ScFe2 (Fd-3m): theory against experiment

Volume: experiment: 14.53 Å³/atom (diffraction) | calculated: GGA-PBEsol 13.34 Å³/atom; MACE-MPA-0 (machine-learned potential) 14.3 Å³/atom; GGA-PBE 14.01 Å³/atom; SevenNet-0 (machine-learned potential) 14.04 Å³/atom; PET-OMat-S (machine-learned potential) 14.02 Å³/atom; SevenNet-l3i5 (machine-learned potential) 14.11 Å³/atom; r²SCAN 14.54 Å³/atom
Lattice constant a: experiment: 7.039 Å (diffraction) | calculated: GGA-PBEsol 6.841 Å; GGA-PBE 6.972 Å